Computed values

Compound, Symmetry, System, Functional, Remark, Result, experimental value
ordered In0.6Al0.4As0.6Sb0.4, No. 160, -, PBEsol+D3(BJ), doubtful: it includes the strain energy of another functional's geometry, heat of formation -0.1 eV/atom, -
AlN, -, "-3.6% biaxial strain in the (10-10) plane, other dimensions held", TPSSh, -, calculated direct band gap 5.608 eV, "unstrained AlN (P63mc): band gap 6.02 eV (298 K, direct)"
ZrPt2Se4Te2, No. 164, -, optB88-vdW, doubtful: it includes the strain energy of another functional's geometry, heat of formation -0.7 eV/atom, -
V2Sn, I4/mmm, at 9 GPa, LDA, -, calculated energy band gap 0.0 eV, -
Ti5VC3, No. 157, -, PBEsol, doubtful: the cell is unstable against strain in DFT, elastic stiffness coefficient c11 343.7 GPa; elastic stiffness coefficient c12 46.64 GPa; elastic stiffness coefficient c13 55.91 GPa; elastic stiffness coefficient c33 276.7 GPa; elastic stiffness coefficient c44 -5.03 GPa, -
CaMg2Sb2, No. 164, at 2 GPa, GW (G0W0@PBE), -, calculated direct band gap 2.051 eV, -
LaPt2ZnSi2, P-3m1, -, PBEsol, -, V/N 18 A^3/atom, -
Mg7S2Se3Te2, No. 160, -, HSE12s, -, m_e* 0.24 mₑ, -
Al3Si, Pm-3m, -, HSE12, doubtful, "near-Fermi-level density of states (DOS, window half-width ≈ 0.2 eV) 0.302 states/eV per atom; mean Fermi velocity ⟨v_F⟩ 13.68 10⁵ m/s", -
ZnTaPt2, No. 25, -, HISS+SOC, -, calculated energy band gap 0.0 eV, -
K2NaI3, No. 71, -, PBEsol, -, "orientationally averaged electronic relative permittivity ε_r,∞ 3.111; orientationally averaged refractive index in the long-wavelength limit 1.764", -
SiSe2, No. 154, -, r2SCAN, without LO-TO splitting, ω_max(Γ) 437 cm⁻¹, "SiSe2 (bulk chain structure of edge-sharing tetrahedra, Ibam): highest zone-centre phonon 515 cm⁻¹ (Raman)"
GeB2Se4, No. 97, -, PBEsol, -, calculated direct band gap 1.347 eV, -
Li2LaBiSe4, No. 10, -, PET-MAD-S 1.6+D3(BJ) (machine-learned potential), -, heat of formation -1.4 eV/atom, -
TiNiGe, No. 62, -, PET-OMat-S+D3(BJ) (machine-learned potential), -, lowest ω_opt(Γ) (< 0 if imaginary) 104.2 cm⁻¹, -
Ca2N2H, C2/c, -, AM05, -, heat of formation -0.8 eV/atom, -
ScAlTa2O8, No. 44, -, MACE-MPA-0 (machine-learned potential), -, modulus of rigidity (Hill average) 97.29 GPa; VRH-averaged elastic modulus E 250.6 GPa; polycrystalline Poisson's ratio ν (Hill average) 0.288; longitudinal sound speed in the polycrystalline material 6.927 km/s; transverse acoustic velocity v_T in polycrystalline form 3.781 km/s; Debye temperature (elastic) 557.4 K, -
Pd5PtCu2, No. 139, -, PBEsol, -, calculated energy band gap 0.0 eV, -
NaLiCd2I6, Cm, -, PET-MAD-S 1.6 (machine-learned potential), without LO-TO splitting, ω_max(Γ) 195 cm⁻¹, -
ordered Mg0.6Cd0.4O, No. 166, -, MS0, -, calculated direct band gap 2.217 eV, -
AgCuGa2SeSTe2, No. 1, -, HISS, -, m_e* 0.15 mₑ, -
GaGeO3, No. 162, -, r2SCAN, -, "lowest ω_opt(Γ) (< 0 if imaginary) 144.1 cm⁻¹; orientationally averaged electronic relative permittivity ε_r,∞ 3.708; orientationally averaged refractive index in the long-wavelength limit 1.926; birefringence (n_e − n_o) 0.077", -
ScAgGa, No. 187, -, r2SCAN, without LO-TO splitting, ω_max(Γ) 211 cm⁻¹, -
AgCd2AlTe4, No. 121, at 4.5 GPa, PBEsol, without LO-TO splitting, ω_max(Γ) 332 cm⁻¹, -
RuPtO4, Cmmm, -1.2% biaxial strain in the (001) plane, r2SCAN, -, lowest ω_opt(Γ) (< 0 if imaginary) 96.88 cm⁻¹, -
BeAl2Te3Se, No. 1, -, MGGAC, -, calculated energy band gap 2.6 eV, -
V3GeS8, No. 71, -, MACE-MPA-0 (machine-learned potential), doubtful: the cell and its end members may not have kept one structure, enthalpy of mixing ΔH_mix from the P42/mnm end members VS2 and GeS2 9.887 meV/atom, -
La3FeNiAu2, Cm, -, PET-OMat-S (machine-learned potential), not the ground state, heat of formation -0.5 eV/atom, -
MgBe2SeS2, No. 9, -1.2% uniaxial strain along [001], PBEsol+D3(BJ), -, calculated energy band gap 2.8 eV, -
B2Al2P3As, P3m1, -, HISS, -, calculated energy band gap 1.6 eV, -
Mg2RhAl3, No. 166, -, PBEsol, -, V/N 17 A^3/atom, -
SrMg2P2O8, No. 147, -, r2SCAN, -, calculated direct band gap 5.557 eV, -